Calculated properties

HSE03 gives AlAsGaP [R3m, no. 160] a calculated band gap of 1.93 eV.
HSE06 gives B1 OSr a calculated band gap of 4.79 eV. In the lab, it shows a band gap of 6.1 eV (rocksalt, powder, O K-edge XES and XAS).
PBEsol predicts that AcCsSe₂ [P6₃/mmc, no. 194] (+0.8% biaxial strain in the (11-20) plane) has a calculated band gap of 2.33 eV.
vdW-DF-cx predicts that LiLuAg [P-62m] has a calculated band gap of 0.00 eV.
r²SCAN predicts that AgCs₃Te [P6₃/m, no. 176] has a calculated band gap of 0.00 eV.
WC predicts that Cu₄HfZn [F4̄3m, no. 216] has a calculated band gap of 0.00 eV.
HSE06 predicts that As₂CaO₆Pd [R3, no. 146] (remark: doubtful: the cell may not be fully relaxed) has a calculated band gap of 2.47 eV.
DD-PBE0 gives Mg₂SSe [P3m1, no. 156] (4 + 4 superlattice) a calculated band gap of 4.22 eV.